compound & symmetry & system & method & remark & result & measured \\
\hline
ZnIn2SnN4 & I-4 & - & HSE06 & - & volume 14.4 Å³ per atom & - \\
AuPt & #129 & - & PBEsol & - & resistivity at 300 K 10.1 μΩ cm & Au0.5Pt0.5 (alloy): resistivity 43.5 μΩ cm (quenched single-phase solid solution, approximate maximum near 50% Au) \\
C49 TiSi$_2$ & #63 & +3% uniaxial strain along [001] & r²SCAN & - & lattice constant a 3.496 Å; lattice constant b 13.45 Å; lattice constant c 3.672 Å; density 4.004 g/cm³; mean distance to the nearest neighbour 2.515 Å; shortest distance from Si to its first shell of neighbours 2.402 Å & TiSi2 (Cmcm): a = 3.55, b = 13.49, c = 3.55 Å (film, X-ray diffraction, on the paper's own axes); unstrained TiSi2 (C49, Cmcm): density 3.85 g/cm³ (X-ray) \\
Al$_3$GaSbAs$_3$ & #160 & -3.6% uniaxial strain along [1-100], other dimensions held & PBEsol & - & energy relative to the unstrained cell 12.59 meV/atom; uniaxial stress, positive in tension -4.715 GPa & - \\
Cu2InGaO4 & Pnnm & - & PET-MAD-S 1.6+D3(BJ) (machine-learned potential) & without LO-TO splitting & highest zone-center phonon frequency 748 cm⁻¹ & - \\
Al$_2$PAs & #160 & - & GFN1-xTB (tight binding) & without LO-TO splitting & highest zone-center phonon frequency 393 cm⁻¹ & - \\
SnGe2O6 & P-31m & - & RPA@r²SCAN & - & formation energy -1.88 eV per atom & - \\
V$_3$HfN$_4$ & #25 & - & MACE-MPA-0 (machine-learned potential) & without LO-TO splitting & highest zone-center phonon frequency 599 cm⁻¹ & - \\
HfSeS & #10 & - & r²SCAN+D3(BJ) & - & density 6.713 g/cm³; mean distance to the nearest neighbour 2.583 Å; mean distance from S to its 3 nearest neighbours 2.547 Å; mean distance from Se to its 3 nearest neighbours 2.661 Å & - \\
ZnMgS$_2$ & #115 & +1% biaxial strain in the (001) plane & PBEsol & without LO-TO splitting & highest zone-center phonon frequency 348 cm⁻¹ & - \\
CsTlCu2Br3Cl & P1 & -1.2% biaxial strain in the (001) plane & TASK & - & calculated smallest direct gap 3.618 eV & - \\
AuTaTi & #129 & - & SevenNet-0 (machine-learned potential) & - & bulk modulus 155 GPa & - \\